First-principles data

PBEsol predicts that LiMgRuGa (F-43m) has an electrical resistivity due to phonon scattering at 300 K along the least resistive direction of 9.20 micro-ohm cm, a resistivity anisotropy ρ<sub>max</sub>/ρ<sub>min</sub> of 1.00, a phonon-limited electrical resistivity at 77 K from the Ziman formula of 1.55 micro-ohm cm, a temperature coefficient of resistivity (TCR) due to electron-phonon scattering at 300 K of 0.36 % per K, a Drude relaxation time at 300 K of 15.5 fs and a plasma frequency (PBEsol) of 5.87 eV.
r2SCAN predicts that MgCd(CO<sub>3</sub>)<sub>2</sub> (P-1) has a magnetic moment of 0.00 μB/atom.
HSE06 predicts that c-sodium thiophosphate has a theoretical E<sub>g</sub>^dir of 3.33 eV. When Na3PS4 (P-421c) is measured, the band gap is 4.05 eV (powder, UV-vis diffuse reflectance).
r²SCAN+rVV10 predicts that Sr<sub>3</sub>Mg<sub>5</sub>BeN<sub>6</sub> (Cmc2<sub>1</sub>) has a volume per atom of 13.6 A^3/atom.
G0W0@r²SCAN gives LiScSe<sub>2</sub> (R-3m) (start: r²SCAN) a minimum direct G0W0 band gap (r2SCAN starting point) of 3.57 eV and an energy difference between the lowest direct and fundamental quasiparticle gaps (G₀W₀, r²SCAN starting point) of 0.96 eV.
r²SCAN+rVV10 predicts that NaBa<sub>2</sub>N (P-3m1) has a transparency bandwidth above the lowest plasmon energy of 0.00 eV, a spectral bandwidth of optical hyperbolicity of 0.66 eV, a CIELAB chroma C*<sub>ab</sub> of 10, a lightness in CIE L*a*b* colour space of 55, an a* (+ red, − green) of 9 and a CIE b* of -4.
r²SCAN, for the best-conducting or the mean polarisation predicts that Ca<sub>9</sub>P (P-3m1) has a lowest plasmon energy ħω_p (highest-conductivity or averaged polarization) of 3.74 eV.
r2SCAN predicts that glaserite-type K<sub>3</sub>ScV<sub>2</sub>O<sub>8</sub> has a magnetic moment of 0.00 μB/atom.
optB88-vdW gives CaMg<sub>2</sub>I<sub>3</sub>Br<sub>3</sub> (P31m) a formation energy from the elements of -1.53 eV/atom.
PBEsol gives Au<sub>2</sub>Ga<sub>2</sub>Te (I4/mmm) a magnetic moment of 0.00 μB/atom.
r²SCAN+rVV10 gives LiTe (Cmcm) a magnetic moment of 0.00 μB/atom.
r2SCAN gives MgAuGa4 (I4/mcm) a spectral bandwidth of optical hyperbolicity of 0.00 eV, a CIELAB chroma C*<sub>ab</sub> of 1, a lightness in CIE L*a*b* colour space of 88, an a* (+ red, − green) of 0.00, a CIE b* of -1 and a minimum plasma energy over polarizations of 3.80 eV.
the Bethe-Salpeter equation (on r²SCAN's bands) gives Ag<sub>2</sub>AsOF<sub>5</sub> (Imm2) a total oscillator strength of the lowest bright exciton of 0.11 per nm³, an E(S<sub>1</sub>) − E(T<sub>1</sub>) of 402.9 meV, an oscillator strength of the first bright exciton along its strongest polarization direction of 0.3 per nm³, a BSE-calculated electron–hole binding energy of the lowest-lying spin-singlet exciton of 1.329 eV, an energy of the first bright exciton relative to the lowest singlet exciton of 244 meV and an energy spacing from the lowest singlet exciton (S<sub>1</sub>) to the first nondark one of 0.000 meV.
r²SCAN+rVV10 predicts that Sr3SnCl8 (I4/mmm) has a volume per atom of 27.7 A^3/atom.
HSE06 gives NaAlSe2 (Fdd2) a theoretical E<sub>g</sub>^dir of 3.63 eV.
r2SCAN predicts that Ca2Cu2Ga (Immm) has a minimum plasma energy over polarizations of 2.70 eV, an integrated solar absorptance A<sub>sol</sub> of an optically flat surface of 32 %, a plasmonic FOM (−Re ε/Im ε) at 532 nm of 0.90, a R at 532 nm of 65 %, a daylight transmittance at a film thickness of 10 nm of 39 % and a reflectance difference between polarizations at 532 nm of 24 points.